[DFT-r2SCAN] double perovskite Sr₂AlSbO₆: calculated band gap = 3.14 eV
[DFT-HSE06] NaCu₃TiSe₄ (P4̄3m): calculated band gap = 2.40 eV
[HSE06 with spin-orbit coupling] AgCd₂GaS₄ (Pmn2₁): calculated band gap = 2.25 eV; vs lab value: optical gap 2.15 eV (orthorhombic, 300 K)
[r2SCAN+rVV10] LaZnPO (P4/nmm): calculated band gap = 0.87 eV; vs lab value: band gap 1.5 eV (approximate)
[r2SCAN+U] Ni₃₄Re₃O₄₀ (I4/mmm): calculated band gap = 1.72 eV
[DFT-HSE06] ordered BeSn₀.₅Ge₀.₅As₂ (I4̄): calculated band gap = 1.30 eV
[r2SCAN+rVV10] HfTeO₅ (C2/c): calculated band gap = 2.80 eV
[DFT-HSE06] Al₃BN₄ (Pmn2₁): calculated band gap = 5.79 eV
[DFT-r2SCAN] AgMgInSe₃ (C222): calculated band gap = 0.94 eV
[DFT-HSE06] La₃AlTe₆ (Cmc2₁): calculated band gap = 1.77 eV
[DD-r2SCANH with spin-orbit coupling] Cd(C₅H₃O₂N₂)(N₃) (P2₁/c): calculated band gap = 5.19 eV
[DFT-HSE06] ordered Hf₀.₇₅Ti₀.₂₅SnO₃ (Pm): calculated band gap = 3.49 eV
[G0W0 with spin-orbit coupling] B-Nb₂O₅: calculated band gap = 4.24 eV; vs lab value: Nb2O5 (phase not stated): band gap 3.4 eV (n-type)
[r2SCAN+rVV10] V₅Ru₂Os (I4/mmm): calculated band gap = 0.00 eV
[GW (G0W0@r2SCAN)] Sb₂S₃ (P2₁/c), start: r²SCAN: calculated band gap = 2.47 eV; vs lab value: Sb2S3 (orthorhombic): band gap 1.7 eV (0 K, approximate)
[DFT-HSE06] Ag2GeTe2Se (Cmc21): calculated band gap = 0.59 eV
[an optimally tuned hybrid with spin-orbit coupling] orthorhombic CaZrO₃: calculated band gap = 6.37 eV
[DFT-HSE06] InSe (I4/mmm): calculated band gap = 0.08 eV; vs lab value: InSe (γ, R3m): band gap 1.26 eV (single crystal, 300 K, direct)
[DFT-HSE06] Ca2BiO2(AsO4) (Cmc21): calculated band gap = 4.53 eV
[DD-r2SCANH with spin-orbit coupling] Zn₂BeO₃ (Cmc2₁): calculated band gap = 5.25 eV
[DFT-HSE06] CdI2-type HfS₂: calculated band gap = 1.86 eV; vs lab value: band gap 1.99 eV (1T, CdI2-type, 300 K, optical absorption)
[DFT-HSE06] ordered In₀.₅Ga₀.₅As₀.₅P₀.₅ (I2₁2₁2₁): calculated band gap = 1.41 eV
[evGW0] Zn3Al2S6 (R3): calculated band gap = 4.48 eV
[DFT (LDA)] SrN2 (I4/mmm): calculated band gap = 0.00 eV